Calculated properties

According to DFT-PBEsol, Ni2AgS4 [Fd-3m] has an enthalpy of formation of -0.3 eV atom⁻¹.
At the DFT-r2SCAN level, PtCu6In [P-6m2] (at 10 GPa) shows a theoretical bandgap of 0.0 eV.
At the DFT-PBEsol level, CuCNO [P63mc] shows a me* of 0.63 m₀.
At the DFT-PBEsol level, BeAg2SnSe4 [I-42m] (+2% biaxial strain in the (001) plane, other dimensions held) shows a DOS within ~0.2 eV of EF of 0.121 states/eV per atom, a strain energy of 6.754 meV/atom and a direction-averaged in-plane stress σip (positive for tension) of 2.202 GPa.
According to DFT-r2SCAN, Fr3CuAg2Bi2 [C2/m] has an enthalpy of formation of -0.2 eV atom⁻¹.
At the N12-SX level, CsGaSe3 [Cc] shows a theoretical bandgap of 2.9 eV. In the lab, CsGaSe3 (monoclinic, one-dimensional chains with diselenide units, P21/c) shows a band gap of 2.17 eV (powder, UV/vis diffuse reflectance).
At the PET-OMat-S (machine-learned potential) level, LaPdCuLi [R3m] shows a second-order elastic constant C44 of 23.22 GPa, a Poisson's ratio (Voigt–Reuss–Hill average) of 0.315, a polycrystalline longitudinal elastic wave velocity vl of 3.723 km/s, a shear sound speed (polycrystalline) of 1.935 km/s and a θD from elastic constants of 236.5 K.
According to PET-OMat-S (machine-learned potential), BaSr2CaS4 [Cmmm] (ε_biax = -1% in the (001) plane) has a strain energy of 1.731 meV/atom and a direction-averaged in-plane stress σip (positive for tension) of -0.999 GPa.